Simulation summary

GaN | WC | atomic volume 11.5 Å^3/atom; vs experimental value: volume 11.52 Å³/atom (diffraction)
WTaCu₂ (space group P-6m2) | HSE06 hybrid DFT | atomic volume 14.8 Å^3/atom
CaGeTeSe (space group P2/m) | WC (remark: doubtful: the cell and its end members may not have kept one structure) | enthalpy of mixing ΔH_mix from the R-3m end members CaGeTe₂ and CaGeSe₂ 41.65 meV per atom
NbBSe (space group R-3m), +1.5% axial strain along [1-100] at fixed cross-section | HSE06+D3(BJ) | calculated bandgap energy 0.00 eV
CaPdAuGa₂ (space group I-4m2) | PBEsol+DMFT | maximum dynamically screened moment of a d shell in the paramagnetic state 0.000 Bohr magnetons | instantaneous d-shell moment (maximum over sites) 0.659 Bohr magnetons | mass enhancement m*/m 1.004
MgCl2 (space group P42/mnm) | MACE-MPA-0 (machine-learned potential) | atomic volume 22.5 Å^3/atom; vs experimental value: MgCl2 (P-3m1): volume 22.68 Å³/atom (diffraction)
MnFe₃ (space group Pm-3m) | PET-OMat-S (machine-learned potential) | atomic volume 11.1 Å^3/atom
BaIrNiAu (space group R3m) | MACE-MPA-0 (machine-learned potential) | frequency of the lowest Γ-point optical mode (negative values denote imaginary frequencies) 43.93 cm^-1